First-principles data

| crystal | symmetry | system | functional | volume [Å³ per atom] | measured |
|---|---|---|---|---|---|
| BP (boron phosphide) | P42/mnm | - | r2SCAN meta-GGA | 12 | BP (F-43m): volume 11.68 Å³/atom (diffraction) |
| PbBi2S4 | R-3m | biaxially strained by -2% in the (0001) plane | rev-vdW-DF2 | 26 | unstrained PbBi2S4 (Pnma): volume 24.86 Å³/atom (diffraction) |